When K2Ca2AsBi (P4mm) is calculated with PBEsol, the average volume per atom is 36 Å³/atom. We ran PBE on Sn2TaNb3Ge4Sb2 (I4mm, tetragonal) and found that its mean density of states in a window of roughly ±0.4 eV centred on E_F is 0.334 states/eV per atom. We ran PBEsol on Ga5AlN6 (Cm) (+2.4% biaxial strain in the (010) plane) and found that its average volume per atom is 12 Å³/atom. When germanium diselenide (GeSe2) (Ibam, orthorhombic) (constrained to the SiSe2 lattice) is calculated with r2SCAN+D3(BJ), the avg. NN distance r_NN is 2.357 Å and the mean distance between the germanium site and the 4 closest atoms is 2.357 Å. When La2NAs (P3m1, trigonal) is calculated with BLYP, the average volume per atom is 31 Å³/atom. We ran GLLB-SC on a two-dimensional (2D) nanosheet of GeSb2Se2Te2 (strained +1.2% along both in-plane axes) and found that its conduction-band effective mass is 0.15 m0. We ran WC on BaCdF4 (R-3m) and found that its calculated bandgap is 3.8 eV. Experiment gives MnAs (P63/mmc) an ordered moment of 3.3 μB (for Mn, 4 K, neutron diffraction). We ran PBEsol on NiAs-type manganese arsenide and found that its mean density of states in a window of roughly ±0.2 eV centred on E_F is 0.713 states/eV per atom, its ⟨v_F⟩ is 3.542 10⁵ m/s, its spin polarisation near the Fermi level is -14.52 % and its maximum local spin moment is 2.448 μB. We ran PBE on rhombohedral indium(III) oxide (under biaxial strain of +2% in the (0001) plane) and found that its out-of-plane strain normal to (0001) is -1.927 %. We ran LDA on AgYNF (P3m1, trigonal) and found that its calculated bandgap is 0.0 eV. We ran PBE on BaMnSb2 (I4/mmm, tetragonal) (under biaxial strain of -2.4% in the (001) plane) (remark: not the ground state) and found that its out-of-plane strain normal to (001) is 2.371 %. We ran MACE-MPA-0 (machine-learned potential) on RuRe4 (I4/mmm, tetragonal) (under 3 GPa pressure) and found that its average volume per atom is 15 Å³/atom. Experimentally, Pd3P2S8 (P-3m1) has a = 6.836, c = 7.239 Å (trigonal, single crystal). When Pd3P2S8 (P-3m1) is calculated with PBE+D3(BJ), the cell length a is 6.790 Å, the c-axis lattice parameter is 7.258 Å, the calculated density is 3.655 g/cm^3, the avg. NN distance r_NN is 2.111 Å, the distance from phosphorus to the closest atom in its first coordination shell is 1.915 Å and the d_max from P to its first coordination shell is 2.125 Å. We ran LDA on indium monotelluride (InTe) (P6_3/mmc, hexagonal) and found that its elastic stiffness constant C33 is 43.21 GPa and its elastic stiffness constant C44 is 10.47 GPa. When SrVB3O7 (Cmme, orthorhombic) is calculated with PBE+U, the formation energy per atom is -3.0 eV atom⁻¹. When a two-dimensional (2D) nanosheet of MoSeTe is calculated with PBEsol, the work function Φ is 4.8 eV. We ran LDA on Ga4NPAs2 (R3m) (remark: doubtful: it includes the strain energy of another functional's geometry) and found that its formation energy per atom is -0.2 eV atom⁻¹. We ran PBE on Sc5AlN6 (C2/m, monoclinic) (under biaxial strain of -0.8% in the (001) plane) and found that its d_max from Sc to its first coordination shell is 2.269 Å and its out-of-plane strain normal to (001) is 0.540 %. When PtPb2 (I4/mcm, tetragonal) is calculated with r²SCAN, the mean density of states in a window of roughly ±0.2 eV centred on E_F is 0.485 states/eV per atom. When TlNbSi2 (P63mc) is calculated with PBE, the formation energy per atom is 0.3 eV atom⁻¹. When MgCd5S3Se3 (P3m1, trigonal) (under biaxial strain of -1% in the (0001) plane) is calculated with PBE, the out-of-plane strain normal to (0001) is 0.854 %. We ran PBE on Sc2VCo5B2 (P4/mbm) and found that its average volume per atom is 11 Å³/atom. When ScInN2 (P4/mmm, tetragonal) (-3% strain along [110], no Poisson relaxation) is calculated with PBE, the calculated bandgap is 0.7 eV. We ran PBE+D3(BJ) on As2Sb2SeTe5 (Pm) and found that its distance from arsenic to the closest atom in its first coordination shell is 2.586 Å and its d_max from As to its first coordination shell is 3.066 Å.